Calculated properties

Compound	Space group	Theory	Atomic volume [A^3/atom]	experiment
Lu2PSe	P63/mmc	r²SCAN+rVV10	21	-
Be3P2	Pmma	r²SCAN+rVV10	13	-
GeSi9C10	P3m1, #156	HSE06	10	-
HgTiO3	R-3, #148	r²SCANh	12	-
Mg3AuGa3	C2/m, #12	r²SCAN	19	-
RhVO4	P2/c, #13	r²SCAN+U	10	-
zinc-blende CdS	F-43m, #216	r²SCAN+rVV10	25	volume = 24.81 Å³/atom (diffraction)
Sr2CaSbO6	P2_1/c, #14	r²SCAN	14	-